Simulation summary

Experimentally, unstrained CaSnO3 (Pnma) has a shear modulus of 88 GPa (powder, ultrasonic interferometry). Calculations on calcium stannate (Pm-3m) (on the lattice of SrSnO3) with CHGNet 0.3.0 (machine-learned potential) yield a shear modulus (Hill average) of 53.99 GPa, a Young's modulus (Hill average) of 142.7 GPa, an elastic constant C11 of 239.3 GPa, an elastic constant C12 of 80.73 GPa, an elastic constant C44 of 41.57 GPa and a Poisson's ratio (Hill average) of 0.322.